DFT results

Crystal & Space group & System & measured & Method & Remark & Result \\
\hline
KGaSnS4 & I-4 & - & - & SevenNet-l3i5 (machine-learned potential) & - & bulk modulus 18 GPa \\
AuAlTe$_{2}$ & I-42d, tetragonal & - & - & r²SCAN & - & elastic constant C13 47.55 GPa; elastic constant C33 72.11 GPa; elastic constant C44 27.93 GPa; Poisson's ratio (Hill average) 0.334; longitudinal speed of sound in a polycrystal 3.551 km/s; transverse speed of sound in a polycrystal 1.772 km/s \\
Hf3ZrPd4Ge4 & Pm & +0.5% biaxial strain in the (001) plane & - & HSE06 & - & energy relative to the unstrained cell 0.784 meV/atom; mean in-plane stress, positive in tension 1.468 GPa \\
CuInSe$_{2}$ & C2/m, monoclinic & - & CuInSe2 (I-42d): formation enthalpy -200 kJ/mol & vdW-DF-C09 & doubtful: it includes the strain energy of another functional's geometry & energy of formation -0.27 eV per atom \\
Ag$_{2}$SiSeTe$_{2}$ & Cmc2$_{1}$, orthorhombic & -1.6% biaxial strain parallel to (100) & - & PBEsol & - & mean electron mass 0.08 electron masses \\
TaSe$_{2}$ & R-3m, rhombohedral & (0001) biaxial strain, ε$_{∥}$ = +1.6%, ε$_{⊥}$ = 0 & - & optB88-vdW & - & density of states within about 0.2 eV of the Fermi level 0.619 states/eV per atom; mean Fermi velocity 4.382 10⁵ m/s \\
SrCaCuO$_{2}$F$_{2}$ & Cmcm, orthorhombic & fixed SrPbCuO$_{2}$F$_{2}$ cell & - & PBEsol & - & calculated band gap 0.00 eV \\
SrZnF$_{4}$ & I4$_{1}$/a, tetragonal & +1.5% biaxial strain parallel to (100) & - & r²SCAN & - & median energy of the optical transitions 14.21 eV; energy relative to the unstrained cell 1.023 meV/atom; mean in-plane stress, positive in tension 1.150 GPa \\
SnGe$_{7}$C$_{2}$ & I-4m2, tetragonal & -0.75% [100] uniaxial strain & - & r²SCAN & - & volume 19.1 Å³ per atom \\
TiMo$_{6}$ & Fmmm, orthorhombic & - & - & EAM (force field) & without LO-TO splitting & top optical phonon 287 cm⁻¹ \\
Al$_{5}$P$_{4}$Sb & R3m, rhombohedral & uniaxial [0001] strain of +1.5%, laterally clamped & - & PET-OMat-S (machine-learned potential) & - & energy relative to the unstrained cell 2.412 meV/atom; uniaxial stress, positive in tension 2.235 GPa \\
gamma-Ni$_{2}$SiO$_{4}$ & - & at a pressure of 10 GPa & Ni2SiO4 (Fd-3m) at ambient pressure: volume 9.30 Å³/atom (296 K, diffraction) & HSE06 & - & volume 8.9 Å³ per atom \\
In$_{2}$AlPAs$_{2}$ & Imm2, orthorhombic & - & - & PET-OMat-S (machine-learned potential) & without LO-TO splitting & top optical phonon 365 cm⁻¹ \\
V$_{5}$Mo$_{3}$ & P4/mmm, tetragonal & - & - & TPSS & - & calculated band gap 0.00 eV \\
CsAuS & Cmcm & - & - & TPSS & - & calculated band gap 2.00 eV \\
MnPtPdCu & F-43m, cubic & - & - & PBEsol & not the ground state & energy of formation -0.20 eV per atom \\